First-principles data

AuUSb₂ (No. 129), biaxially strained by +3% in the (001) plane by r2SCAN+SOC => net magnetic moment 0.0 μB per atom [lab value: unstrained AuUSb2 (P4/nmm): saturation moment per atom 0.2 μB (1.9 K, spontaneous magnetization)]
Mg₇S₅Se₂ (No. 166) by GGA-PBEsol => formation energy -1.4 eV per atom
orthorhombic NiTiSi, +1% axial strain in the [100] direction by r²SCAN => volume 13 Å³ per atom [lab value: unstrained NiTiSi (Pnma): volume 13.19 Å³/atom (diffraction)]
Fe6AlGe (P4/mmm) by PET-OMat-S (machine-learned potential) => elastic constant C44 109.6 GPa, Poisson's ratio (Hill average) 0.312
Hf2OBr5 (I4/mmm) by SevenNet-l3i5 (machine-learned potential) (remark: without LO-TO splitting) => highest zone-center phonon frequency 616 cm⁻¹
ZnCrHf₂ (No. 123), keeping the Ti₂CrZn lattice by r²SCAN => mean distance to the nearest neighbour 2.648 Å, mean distance from the Hf site to its 14 nearest neighbours 2.845 Å
Al₂CaTe₄ (No. 97), biaxially strained by +2% in the (110) plane by GGA-PBEsol => calculated smallest direct gap 1.351 eV
In₃Ag₃Y₂Gd (No. 38), biaxially strained by -0.5% in the (001) plane by GGA-PBEsol => volume 22 Å³ per atom